Calculated properties

Crystal  Symmetry  System  Method  Remark  Result  measured
La5Ir2O12  C2/m  -  DFT (r2SCAN)  -  Curie–Weiss temperature 19 K; highest magnon speed 32 km s⁻¹  -
Co5CrPt6  Immm, #71  -  r2SCAN+SOC  -  magnetocrystalline anisotropy constant 1.53 MJ/m³; MCA energy 0.26 meV per magnetic atom; μ₀H_K 6.2 T; magnetic hardness parameter κ 2.22; upper bound on (BH)_max 78 kJ/m³  -
CoIr5  C2/m, #12  -  r2SCAN+SOC  -  Co orbital moment for magnetization along [0.88 0 1] 0.073 μB; Co orbital moment for magnetization along the b axis 0.059 μB  -
Nb2OsPtSn2  I-42d, #122  -  DFT (r2SCAN)  -  magnitude of the Os quadrupole coupling constant 50.3 MHz; highest Os NQR frequency 25.2 MHz  -
Li2CO3(001)/Sb(0001) interface  -  -  r2SCAN+rVV10  -  equilibrium interface separation d_eq 3.08 angstrom  -
Nb2Si2O9/InGaSb2 heterojunction  -  -  DFT (r2SCAN)  a learned potential made the glass; this method failed its lab check  density of the insulating layer 3.014 g cm⁻³; ion-clamped dielectric constant of the insulator 2.962  -
BCuHg2Se4  I-4, #82  -  HSE06+SOC  -  undoped a-axis Seebeck coefficient at 300 K -870 uV/K; undoped a-axis Seebeck coefficient at 600 K -442 uV/K; undoped a-axis Seebeck coefficient at 900 K -298 uV/K; intrinsic S_cc(300 K) -777 uV/K; intrinsic S_cc(600 K) -369 uV/K; intrinsic S_cc(900 K) -230 uV/K  -
F-43m ZnSe(111)A on P-3m1 La2O3(0001)  -  -  r2SCAN+rVV10  -  separation work 1.13 J/m2; minimum interfacial distance 2.04 angstrom; interface dipole Δ 1.14 eV  -
Ta6VOs  I4/mmm  -  DFT (r2SCAN)  -  electric field gradient (EFG) V_zz at osmium nuclei -1.86 ×10²¹ V/m²; quadrupole asymmetry parameter for osmium 0.00  -
CrP2RhSr  I-4m2, #119  -  r2SCAN+SOC  -  magnetocrystalline anisotropy constant -0.042 MJ/m³; MCA energy -0.025 meV per magnetic atom  -
O3SrTi  P4mm, #99  Al replacing Ti, growth conditions giving the lowest defect formation energy  r2SCAN with HSE06 band edges  By its imaginary polar vibration the perfect crystal would distort at 0 K, and these numbers are for the undistorted form  formation energy (E_F = E_g/2) -0.12 eV  -
IrNbPd  Cmcm, #63  -  DFT (r2SCAN)  -  magnitude of the Ir quadrupole coupling constant 458 MHz; highest Ir NQR frequency 229 MHz; quadrupole asymmetry parameter for palladium 0.16  -
filled skutterudite CeFe4P12  Im-3  at 300 K  DFT (r2SCAN)  -  lattice thermal conductivity κ_L 21 W/(m K); κ_lat (grain size 100 nm) 12 W/(m K); lattice heat diffusivity 8.3 mm²/s  thermal conductivity 14 W/(m K) (polycrystal, 99% dense, 295 K, flash diffusivity)
hexagonal Br3La  -  after r2SCAN+rVV10 structural relaxation  G₀W₀@r2SCAN, plus r2SCAN's shift by spin-orbit coupling  -  theoretical direct gap E_g^dir 5.35 eV  optical gap 5.4 eV (10 K, synchrotron luminescence excitation spectra)
As2BaPd  Cmcm, #63  -  r2SCAN+SOC  The undoped crystal's own electrons and holes change the coefficient by 10 μV/K or more up to 10²¹ per cm³ at 300 K, up to 10²¹ at 600 K and up to 10²¹ at 900 K, and the second set's often at heavier doping and lower temperature too. Those values, of which some even have their sign reversed, hang on the overlap, and on giving electrons and holes the same relaxation time. r2SCAN can close a real gap  S_undoped(300 K) 4 uV/K  -
rhombohedral Ca3O5Si  R3m, #160  C replacing O, 9b (0.12 0.88 0.46), allowed μ_i giving the lowest defect E_form  r2SCAN with HSE06 band edges  The perfect crystal gains by a distortion that a defect or a carrier set off in another calculation, so it is probably unstable at 0 K, and these numbers are for the undistorted form  charge-state +3 formation energy (E_F at the VB maximum) -1.28 eV; charge-state +2 formation energy (E_F at the VB maximum) -0.25 eV  -